DFT results

- PbO, sheet, +1% biaxial strain in its plane: GGA-PBEsol (remark: without LO-TO splitting) top optical phonon 470 cm⁻¹
- CaIrO3-type Ga2O3 [Cmcm]: GGA-PBE energy relative to the C2/m structure 284.1 meV/atom
- Au [Im-3m]: CHGNet 0.3.0 (machine-learned potential) volume 18.2 Å³ per atom [expt.: Au (Fm-3m): volume = 16.96 Å³/atom (diffraction)]
- NaLiO8Cl2 [Amm2], biaxially strained by -1.2% in the (100) plane: HSE03 computed band gap 7.11 eV
- Al4Ga3BN8 [Pm]: rev-vdW-DF2 computed band gap 2.99 eV
- ScAlO3 [I4/mcm]: GGA-PBEsol energy of formation -3.21 eV per atom
- Al3GaO6 [R3]: GGA-PBE energy of formation -2.68 eV per atom
- Cr3MnS4 [P2/m]: WC (remark: not the ground state) density of states within about 0.2 eV of the Fermi level 0.793 states/eV per atom, spin polarisation near the Fermi level -11.78 %, largest spin moment on one atom 2.775 μB
- KNiF3 [P4/mmm], under 1.5 GPa: r²SCAN net moment 0.00 μB per atom
- K2Br3 [R-3c]: PBE+D4 (remark: doubtful: it includes the strain energy of another functional's geometry) energy of formation -1.36 eV per atom
- SnGe3Te4 [Cm], -1.5% (001) biaxial strain, out-of-plane dimension fixed: MS2 hole mass (harmonic mean over directions) 0.161 m_e
- OsMnO4 [Cmmm]: RPBE (remark: doubtful: it relaxed to a cell whose proportions differ from the given one's by over 8%) density of states within about 0.2 eV of the Fermi level 0.483 states/eV per atom, spin polarisation near the Fermi level 11.35 %, largest spin moment on one atom 3.226 μB
- NbCl5 [Cmcm]: GGA-PBE (remark: doubtful: it includes the strain energy of another functional's geometry) energy relative to the I4/m structure 349.7 meV/atom
- VNbN2 [P3m1]: GGA-PBE density of states within about 0.2 eV of the Fermi level 0.551 states/eV per atom, mean Fermi velocity 2.613 10⁵ m/s
- alpha-MoSi2 [I4/mmm], at 16 GPa: GGA-PBEsol density of states within about 0.2 eV of the Fermi level 0.084 states/eV per atom
- LiBTe2 [P3m1]: PBE+D3(BJ) volume 22.6 Å³ per atom